{"formula": "kyanite (Al2SiO5)", "xc": "SevenNet-0+D3(BJ) (machine-learned potential)", "volume per atom [Å3/atom]": 9.3, "experiment": "volume = 9.13 Å³/atom (diffraction)"}
{"formula": "cubic caesium lead bromide", "sg": "Pm-3m, no. 221", "case": "biaxially strained by -0.75% in the (001) plane", "xc": "PET-MAD-S 1.6 (machine-learned potential)", "total energy per atom referenced to zero strain [meV per atom]": 0.780, "average in-plane stress (σ_xx + σ_yy)/2 (tensile > 0) [GPa]": -0.386}
{"formula": "In4P3As", "sg": "P-4m2", "xc": "HSE06 hybrid DFT", "calculated VBM–CBM gap [eV]": 0.93}
{"formula": "GaAlPSb", "sg": "Pmm2, no. 25", "xc": "PET-OMAD-S (machine-learned potential)", "remark": "without LO-TO splitting", "top zone-centre optical mode [cm^-1]": 395}
{"formula": "wurtz-stannite Li2CdSnS4", "case": "biaxially strained by -1.5% in the (010) plane", "xc": "mBJ", "hole effective mass (harmonic mean over directions) [m0]": 0.896}
{"formula": "MgZn3O4", "sg": "P3m1, no. 156", "case": "biaxially strained by +2.4% in the (11-20) plane", "xc": "GW (G0W0 from PBEsol)", "calculated VBM–CBM gap [eV]": 2.33, "experiment": "Mg0.25Zn0.75O (alloy, wurtzite, P63mc): band gap = 3.8 eV (film, 300 K, optical absorption)"}
{"formula": "KNaSe", "sg": "F-43m, no. 216", "case": "with the lattice vectors of RbNaSe", "xc": "HSE06@PBE", "calculated VBM–CBM gap [eV]": 2.59}
{"formula": "gadolinium oxide bromide", "sg": "P4/nmm, no. 129", "case": "biaxially strained by -3% in the (001) plane", "xc": "PBE+D3(BJ)", "lattice parameter a [angstrom]": 3.775, "unit-cell edge length c [angstrom]": 8.376, "density ρ [g/cm³]": 7.042, "average nearest-neighbor distance [angstrom]": 2.540, "shortest Br–X distance (X in the first shell) [angstrom]": 3.132, "longest Br–X distance (X = first-shell neighbor) [angstrom]": 4.311, "experiment": "unstrained GdOBr (P4/nmm): a = 3.895, c = 8.116 Å"}
{"formula": "Ni2GeSi", "sg": "Pmc21, no. 26", "case": "uniaxial strain ε = -1.5% along [100]", "xc": "DFT (PBEsol)", "volume per atom [Å3/atom]": 12.4}
{"formula": "AlBN2", "sg": "Pmmn, no. 59", "xc": "PET-OMat-S (machine-learned potential)", "remark": "doubtful: it includes the strain energy of another functional's geometry", "formation energy [eV per atom]": -0.90}
{"formula": "ZnTe2O5", "sg": "Pbcn, no. 60", "xc": "DFT (PBEsol)", "remark": "doubtful", "CBM effective mass [m0]": 1.30}
{"formula": "TaC", "sg": "P63mc", "xc": "r2SCAN meta-GGA", "density ρ [g/cm³]": 11.51, "average nearest-neighbor distance [angstrom]": 2.077, "lattice parameter a [angstrom]": 3.414, "unit-cell edge length c [angstrom]": 22.07, "average of the 4 shortest interatomic distances from the Ta site [angstrom]": 2.083, "experiment": "TaC (Fm-3m): density = 14.3 g/cm³ (298 K)"}